Simulation summary

Task: estimate the PBEsol result for Fe_Ni in NiCoZr3Si3 (space group Amm2) (1/6 substitution).
Answer: density of states within about 0.4 eV of the Fermi energy 0.733 states/eV per atom

Task: estimate the PBEsol result for InPd2Ce2 (space group P4/mbm).
Answer: density of states within about 0.4 eV of the Fermi energy 3.574 states/eV per atom, spin polarization near the Fermi level 10.20 % and maximum local spin moment 0.108 μ_B

Q: What does r2SCAN give for Zn4CdSeTe4(11-20) surface (space group R3m) (6.4 Å thin film)?
A: The electron affinity (EA) is 3.5 eV.

Q: What does PBEsol give for Zn_Si in Ti2Si (space group I4/mcm) (1/8 substitution)?
A: The density of states within about 0.4 eV of the Fermi energy is 0.803 states/eV per atom.

Q: What does r2SCAN give for Ni_Rh in PtRhGe (space group F-43m) (1/8 substitution)?
A: The density of states within about 0.4 eV of the Fermi energy is 0.317 states/eV per atom.

Q: What does HSE06 give for Y_In⁰ in Sn2InY2 (space group P4/mbm) (30-atom cell, μ_i = μ_i(pure element)) (remark: doubtful: it includes the strain energy of another functional's geometry)?
A: The formation energy E_f is -1.2 eV.

Task: estimate the r2SCAN result for BiCuTlCl6(100) surface (space group C2) (3.5 Å thin film).
Answer: maximum local spin moment 0.555 μ_B

Q: What does HSE06 give for a (11-20)-oriented film of AlInSc4 (thickness of about 7 Å, with substitution of the outermost Al by Ga)?
A: The theoretical energy gap is 0.0 eV.

Q: What does r2SCAN give for Ti_W (next to 7 Ta and 7 W) in W5Ta7 (space group Cmmm) (1/10 substitution)?
A: The density of states within about 0.4 eV of the Fermi energy is 0.894 states/eV per atom.

Q: What does PBEsol give for Pd_Se⁰ (3-fold site) in Pd5Se8 (space group I-4m2) (26 atoms per supercell)?
A: The density of states within about 0.4 eV of the Fermi energy is 0.463 states/eV per atom.

Task: estimate the PET-OMat-S (machine-learned potential) result for Sn2Pd2La (space group C2/m) (remark: without LO-TO splitting).
Answer: maximum zone-center phonon frequency (no LO-TO splitting) 197 1/cm

Task: estimate the r2SCAN result for vacancy-ordered double perovskite SnCs2Br6(111) surface (12.5 Å thin film).
Answer: electron affinity (EA) 4.5 eV

Q: What does r2SCAN+D3(BJ) give for S_P (7-fold site) in Ru12Sc2P7 (space group P-6) (1/14 substitution)?
A: The density of states within about 0.4 eV of the Fermi energy is 0.435 states/eV per atom.

Task: estimate the HISS result for a (110)-oriented film of Cr2W6V3 (approximately 8 Å thick, indexed in the unit cell of the ordered structure).
Answer: density of states within about 0.2 eV of the Fermi energy 0.533 states/eV per atom

Q: What does PBEsol give for Li substituting for Zn in B2 YbZn (space group Pm-3m) (1 in 16)?
A: The substitution energy is 0.7 eV.

Q: What does r2SCAN give for GaPbBO4 (space group Pnma)?
A: The cell parameter a is 7.047 Å, the b lattice parameter is 5.917 Å and the lattice parameter c is 8.261 Å.
In the lab, GaPbBO4 (Pnma) shows a = 6.994, b = 5.893, c = 8.249 Å (299 K, diffraction, on the paper's own axes).

Task: estimate the revTPSS result for SnPb4SSe4(100) surface (space group I4/m) (19.1 Å thin film).
Answer: ionization potential (IP) 4.5 eV

Task: estimate the HSE06 result for the (101) surface of Mg2Y3Sc (space group P4/mmm) (13.9 Å film).
Answer: theoretical energy gap 0.0 eV

Q: What does MACE-MPA-0+D3(BJ) (machine-learned potential) give for V_O⁰ (next to 1 Mg and 3 Zn) in ZnCdMgO3 (space group P63mc) (48-atom cell, μ_i = μ_i(pure element))?
A: The formation energy E_f is 4.9 eV.

Q: What does PBEsol give for V_Ba⁰ (14-fold site) in Ga2In3Ba3 (space group P63/mmc) (32 atoms per supercell)?
A: The density of states within about 0.4 eV of the Fermi energy is 0.556 states/eV per atom.

Q: What does r2SCAN+rVV10 give for Zn3BeSe4(11-20) surface (space group R3m) (5.8 Å thin film)?
A: The ionization potential (IP) is 6.0 eV.

Task: estimate the HSE06 result for the (100) surface of La2NBi (space group P4/nmm) (11.9 Å film) (remark: doubtful: the gap is so narrow that the bands may be crossed or inverted).
Answer: theoretical energy gap 0.1 eV

Q: What does PBEsol give for Y2OS2 (space group P21/c)?
A: The formation energy from the elements is -2.7 eV per atom.

Q: What does HSE03 give for C_i⁰ in Pt9NbZr2 (space group P4/mmm) (24 atoms per supercell) (remark: doubtful: the average over energy may be far from the value at the Fermi level itself, and can even change the other way)?
A: The density of states within about 0.4 eV of the Fermi energy is 0.329 states/eV per atom.

Task: estimate the LDA result for an ultrathin sheet of Bi2SbGaTe6 (space group Pm) (2-layer stack) (remark: doubtful).
Answer: electron affinity (EA) 4.9 eV

Q: What does v2-sregTM give for Ni4Cr(001) surface (space group I4/m) (5.2 Å thin film)?
A: The density of states within about 0.2 eV of the Fermi energy is 1.538 states/eV per atom, the spin polarization near the Fermi level is -3.54 % and the maximum local spin moment is 3.423 μ_B.

Task: estimate the HSE06 result for NaBC(11-20) surface (space group P63/mmc) (7.0 Å thin film).
Answer: nearest-neighbor distance averaged over all atoms 1.839 Å, z_max − z_min of the slab's atomic positions 6.994 Å and minimum nearest-neighbour distance 1.408 Å

Task: estimate the r2SCAN+SOC result for Ru_Si in Co3Si (space group P63/mmc) (1/6 substitution).
Answer: substitution energy 2.0 eV

Q: What does HSE12 give for Ga5InSe2S4 (space group Cm)?
A: The CBM effective mass is 0.20 m0.

Task: estimate the mBEEF result for W_Cr in AuPd2Cr (space group P4/mmm) (1/8 substitution).
Answer: density of states within about 0.4 eV of the Fermi energy 0.689 states/eV per atom, spin polarization near the Fermi level 66.17 %, cell spin magnetic moment 26.69 μ_B and maximum local spin moment 3.766 μ_B

Task: estimate the r2SCAN result for Ti substituting for W in WB2 (space group R-3m) (12.5% Ti).
Answer: cell parameter a 3.005 Å, lattice parameter c 20.98 Å, average of the 10 shortest interatomic distances from the doping site 2.334 Å and volumetric strain based on volume per atom -0.167 %

Q: What does HSE06 give for Tl_Cd in Cd4BeTe5 (space group I-4) (1/12 substitution) (remark: doubtful: it includes the strain energy of another functional's geometry)?
A: The substitution energy is 1.4 eV.